Computed values

HfNi$_{2}$ (Fd$\bar{3}$m), on the lattice of HfW2
functional: TPSS
remark: doubtful
density of states within about 0.2 eV of the Fermi level: 0.719 states/eV per atom

Hg$_{2}$S (Pn$\bar{3}$m)
functional: PBEsol
remark: doubtful
density of states within about 0.2 eV of the Fermi level: 0.705 states/eV per atom

Hf$_{2}$Ge (I4/mcm)
functional: PBEsol
density of states within about 0.2 eV of the Fermi level: 0.391 states/eV per atom
Drude plasma energy (mean over directions): 3.834 eV
Drude plasma energy (in the basal plane): 2.939 eV
Drude plasma energy (along c): 5.180 eV
resistivity times mean free path, ρλ (mean over directions): 17.25 10⁻¹⁶ Ω m²
resistivity times mean free path, ρλ (in the basal plane): 26.52 10⁻¹⁶ Ω m²

beta-Sn (I41/amd)
functional: PW91
density of states within about 0.2 eV of the Fermi level: 0.501 states/eV per atom
mean Fermi velocity: 12.37 10⁵ m/s

epsilon-dititanium nitride
functional: PBEsol
density of states within about 0.2 eV of the Fermi level: 0.476 states/eV per atom
Drude plasma energy (mean over directions): 3.916 eV
Drude plasma energy (in the basal plane): 3.214 eV
Drude plasma energy (along c): 5.033 eV
resistivity times mean free path, ρλ (mean over directions): 12.62 10⁻¹⁶ Ω m²
resistivity times mean free path, ρλ (in the basal plane): 19.09 10⁻¹⁶ Ω m²

Mo (Im-3m)
functional: AM05
density of states within about 0.2 eV of the Fermi level: 0.615 states/eV per atom
mean Fermi velocity: 8.021 10⁵ m/s
Drude plasma energy (mean over directions): 8.846 eV
resistivity times mean free path, ρλ (mean over directions): 5.875 10⁻¹⁶ Ω m²
lab value: plasma energy = 7.5 eV; Mo (Im-3m): product of resistivity and mean free path = 7.7 10⁻¹⁶ Ω m² (film, 295 K, by Fuchs' model, Fuchs-Sondheimer fit of resistivity against thickness)

AgCuPt (F$\bar{4}$3m)
functional: r²SCAN
density of states within about 0.2 eV of the Fermi level: 0.306 states/eV per atom
shear modulus (Hill average): 27.09 GPa
Young's modulus (Hill average): 76.23 GPa
elastic constant C11: 175.2 GPa
elastic constant C12: 117.0 GPa
elastic constant C44: 25.84 GPa

C54 titanium disilicide, at 4 GPa
functional: optB88-vdW
density of states within about 0.2 eV of the Fermi level: 0.368 states/eV per atom

NbRuRhAl (P4mm)
functional: vdW-DF2
density of states within about 0.2 eV of the Fermi level: 0.663 states/eV per atom
mean Fermi velocity: 3.975 10⁵ m/s

CaTl$_{3}$ (Pm$\bar{3}$m), on the lattice of LaTl3
functional: LDA
density of states within about 0.2 eV of the Fermi level: 0.536 states/eV per atom
mean Fermi velocity: 9.011 10⁵ m/s

W$_{3}$Mo (P4/mmm)
functional: AM05
density of states within about 0.2 eV of the Fermi level: 0.517 states/eV per atom

D022 niobium trialuminide (I4/mmm)
functional: PBE
density of states within about 0.2 eV of the Fermi level: 0.135 states/eV per atom

Hf$_{2}$CuAl (Fm$\bar{3}$m)
functional: PBE
remark: doubtful
density of states within about 0.2 eV of the Fermi level: 0.390 states/eV per atom

LiPd$_{2}$Sn (Fm$\bar{3}$m)
functional: optB88-vdW
density of states within about 0.2 eV of the Fermi level: 0.428 states/eV per atom
mean Fermi velocity: 8.223 10⁵ m/s

Nb$_{2}$Zr$_{2}$CN (P4mm), on the lattice of Nb2W2CN
functional: PBE
density of states within about 0.2 eV of the Fermi level: 0.715 states/eV per atom

Zr$_{3}$CN$_{2}$ (P$\bar{3}$m1)
functional: r²SCAN
density of states within about 0.2 eV of the Fermi level: 0.288 states/eV per atom

Hf$_{3}$TiN$_{4}$ (P4/mmm)
functional: PBEsol
density of states within about 0.2 eV of the Fermi level: 0.344 states/eV per atom
shear modulus (Hill average): 173.6 GPa
Young's modulus (Hill average): 433.0 GPa
elastic constant C11: 514.8 GPa
elastic constant C12: 233.0 GPa
elastic constant C13: 113.7 GPa

Hf3SiN4 (Pm-3m)
functional: PBE
density of states within about 0.2 eV of the Fermi level: 0.275 states/eV per atom

PtCuAl$_{3}$ (P3m1)
functional: PW91
density of states within about 0.2 eV of the Fermi level: 0.206 states/eV per atom

RhCuAl2 (P4/mmm)
functional: PBE
density of states within about 0.2 eV of the Fermi level: 0.307 states/eV per atom
mean Fermi velocity: 7.186 10⁵ m/s
shear modulus (Hill average): 64.93 GPa
Young's modulus (Hill average): 170.6 GPa
elastic constant C11: 207.9 GPa
elastic constant C12: 122.4 GPa

LiPdGa2 (Fm-3m)
functional: PBEsol
density of states within about 0.2 eV of the Fermi level: 0.226 states/eV per atom
mean Fermi velocity: 10.65 10⁵ m/s
shear modulus (Hill average): 33.32 GPa
Young's modulus (Hill average): 89.87 GPa
elastic constant C11: 111.9 GPa
elastic constant C12: 92.42 GPa

Mo$_{2}$N (dimolybdenum nitride) (P4$_{2}$/mnm), on the lattice of Ti2N
functional: PBEsol
density of states within about 0.2 eV of the Fermi level: 0.698 states/eV per atom

ScAg$_{2}$Al (Fm$\bar{3}$m)
functional: LAK
density of states within about 0.2 eV of the Fermi level: 0.366 states/eV per atom
mean Fermi velocity: 5.992 10⁵ m/s

Al2TaRu3 (P4/mmm)
functional: r²SCAN
density of states within about 0.2 eV of the Fermi level: 0.311 states/eV per atom
shear modulus (Hill average): 128.1 GPa
Young's modulus (Hill average): 325.5 GPa
elastic constant C11: 442.0 GPa
elastic constant C12: 139.7 GPa
elastic constant C13: 137.8 GPa